DFT results

r²SCAN+D3(BJ)-ATM run on trigonal SrMgO2 in P3121 finished: formation energy = -2.89 eV/atom
SG4 run on triclinic AgGeSiP3 in P1 finished: volume = 19.6 Å³/atom
DFT (PBEsol) run on rhombohedral NaAlSbH in R3m (remark: doubtful) finished: lowest optical phonon at the zone centre (negative if imaginary) = 75.95 cm⁻¹
PET-OMAD-S+D3(BJ) (machine-learned potential) run on rhombohedral CsInO2 in R3m finished: bulk modulus = 96 GPa
PET-OMAD-S (machine-learned potential) run on tetragonal Nb2Co in I4/mcm, (110) in-plane biaxial strain of +3%, no out-of-plane cell relaxation (remark: without LO-TO splitting) finished: highest zone-center phonon frequency = 232 cm-1
SevenNet-l3i5 (machine-learned potential) run on cubic ZrCo4Cu in F-43m finished: formation energy = -0.15 eV/atom
hybrid DFT (HSE06) run on orthorhombic MgCd3SeTeS2 in Amm2 finished: highest zone-centre vibration of the computed cell = 333.4 cm⁻¹, energy of mixing from MgCd3SeTe3 and MgCd3SeS3 in the Amm2 structure = 27.64 meV/atom
HSEsol run on tetragonal ZrVLi in P4/nmm, P = 2.5 GPa finished: density of states within about 0.2 eV of the Fermi level = 0.593 states/eV per atom
hybrid DFT (HSE06) run on orthorhombic In5P4Sb in Imm2, (100) in-plane biaxial strain of -3.6% finished: computed smallest direct gap = 1.045 eV
DFT (r2SCAN) run on monoclinic RbNaNb2O6 in Pm finished: lowest optical phonon at the zone centre (negative if imaginary) = -43.93 cm⁻¹, long-wavelength refractive index (mean over directions) = 2.198
DFT (PBEsol) run on Ta4Nb2Mo in Cmmm finished: density of states within about 0.4 eV of the Fermi level = 0.946 states/eV per atom, shear modulus (Hill average) = 48.63 GPa, Young's modulus (Hill average) = 135.1 GPa, highest zone-centre vibration of the computed cell = 319.1 cm⁻¹, energy of mixing from Ta4Nb3 and Ta4Mo3 in the P6/mmm structure = -4.545 meV/atom, Poisson's ratio (Hill average) = 0.389
DFT (PBEsol) run on tetragonal Ca2InO3Cl in P4/nmm finished: hole mass (harmonic mean over directions) = 0.862 m_e
hybrid DFT (HSE06) run on spinel CdGa2O4 in Fd-3m finished: computed smallest direct gap = 3.504 eV; vs expt.: band gap 3.5 eV (powder, diffuse reflectance)
hybrid DFT (HSE06) run on monoclinic Co2SbAsTe2 in P21 finished: volume = 18.9 Å³/atom
GW (G0W0@HSE06) run on B20 RuGe in P213, uniaxially strained by +2% along [111], zero transverse strain (remark: doubtful) finished: computed band gap = 0.50 eV; vs expt.: unstrained RuGe (B20 cubic, P213): band gap 0.15 eV (ceramic, electrical resistivity)
LAK run on AgAlO2 in P63/mmc finished: volume = 11.4 Å³/atom; vs expt.: volume 11.09 Å³/atom (diffraction)
DFT (r2SCAN) run on trigonal Fe2Si (diiron silicide) in P-3m1, (0001) in-plane biaxial strain of +1% finished: net magnetic moment = 1.23 μB/atom
DFT (r2SCAN) run on hexagonal Fe3GaSi2 in P6/mmm, (0001) in-plane biaxial strain of +1.6%, no out-of-plane cell relaxation finished: net magnetic moment = 0.00 μB/atom
AM05 run on orthorhombic LuGa2N3 in Imm2 finished: mean electron effective mass = 0.23 m_e
hybrid DFT (HSE06) run on rhombohedral ScFeO3 in R-3c finished: computed band gap = 2.26 eV
DFT (r2SCAN) run on trigonal In2Al4P3As3 in P3m1, (0001) in-plane biaxial strain of -2% (remark: without LO-TO splitting) finished: highest zone-center phonon frequency = 467 cm-1
LDA+SOC run on tetragonal MnFeSe2 in P-4m2 finished: net magnetic moment = 0.78 μB/atom
MACE-MPA-0 (machine-learned potential) run on tetragonal SrNiSnGe2 in I4mm finished: lowest optical phonon at the zone centre (negative if imaginary) = 75.04 cm⁻¹
hybrid DFT (HSE06) run on tetragonal MgIn2GeN4 in I-42m, (100) in-plane biaxial strain of -1.5% finished: lowest optical phonon at the zone centre (negative if imaginary) = 146.9 cm⁻¹